Simulation summary

According to DFT (r2SCAN), MgRh3 [Imm2, no. 44] has a shear modulus of 93.2 GPa, a Young's modulus of 242 GPa, a Poisson ratio of 0.30, a density of 9.79 g/cm³, a hydrostatic bulk modulus of 203 GPa and a universal anisotropy index of 0.25. According to r²SCAN+U+rVV10, MnSO4·4H2O [P21/c, no. 14] has a magnetic moment of 0.0 μB per atom. At the DFT (r2SCAN) level, ScTiCo2 [P4/mmm] shows a site moments (Sc) of -0.27 μB, a site moments (Ti) of -0.52 μB and a site moments (Co) of 1.30 μB. According to DFT (r2SCAN), Au5In [Cmmm] has a permittivity at 633 nm (ε1) of -13 and a permittivity at 633 nm (ε2) of 8.6. As measured, Dy2Zn17 (P63/mmc) has a volume of 16.04 Å³/atom (diffraction). At the DFT (r2SCAN) level, Dy2Zn17 [P63/mmc] shows a volume of 15 Å³ per atom. At the r²SCAN+rVV10 level, Ag2MgGeSe4 [I-4] shows a distance to the next valence band of 0.13 eV. At the r²SCAN+U level, CaMn3O6 [Cmc21, no. 36] shows a nearest neighbours (Mn–O) of 1.87 Å and a nearest neighbours (Ca–O) of 2.32 Å. According to DFT (r2SCAN), Ra2Ag5CmS6 [C2/m] has a calculated band gap with spin-orbit coupling of 1.70 eV. At the DFT (r2SCAN) level, Zr6GaBi [Pm-3, no. 200] shows a mean Bader basin volume (Zr) of 19.9 Å³, a mean Bader basin volume (Ga) of 25.8 Å³ and a mean Bader basin volume (Bi) of 30.8 Å³. At the DFT (r2SCAN) level, Mg4Ag2Al [R-3m, no. 166] shows a plasma frequency of 6.70 eV, a rms Fermi velocity of 10.4 ×10⁵ m/s, a resistivity times mean free path of 11.8 ×10⁻¹⁶ Ω m², a lowest plasma frequency of 6.30 eV, a highest plasma frequency of 6.90 eV and a resistivity times mean free path along best axis of 11.1 ×10⁻¹⁶ Ω m². According to DFT (r2SCAN), Rh3InSnS2 [R-3m, no. 166] has a bulk over shear modulus of 1.83, a longitudinal sound speed of 5.02 km/s, a transverse sound speed of 2.82 km/s, a mean sound speed of 3.14 km/s, a Debye temperature of 358 K and a minimum lattice thermal conductivity of 0.87 W/(m K). At the DFT (r2SCAN) level, Gd2MgGeO6 [R-3, no. 148] shows a volume of 11 Å³ per atom. At the DFT (r2SCAN) level, NbVCoPt [Pmmm] shows an interband ε2 (0.5 eV) of 74, an interband ε2 (0.75 eV) of 68, an interband ε2 (1 eV) of 54, an interband ε2 (1.25 eV) of 44, an interband ε2 (1.5 eV) of 40 and an interband ε2 (2 eV) of 27. According to DFT (r2SCAN), Au4In3Ge [Pmm2] has a states at Fermi level with spin-orbit coupling of 0.29 per eV per atom. At the r²SCAN+U level, CuV5O12 [C2, no. 5] shows a gap slope with pressure of 6.0 meV/GPa, a calculated gap slope with log volume of -0.43 eV, a calculated least direct gap slope with log volume of -0.10 eV, a log moment slope with log volume of -0.41 and a hydrostatic bulk modulus of 71.0 GPa. At the hybrid DFT (HSE06) level, Sr2LaPuO6 [P21/c, no. 14] shows a calculated band gap of 3.2 eV.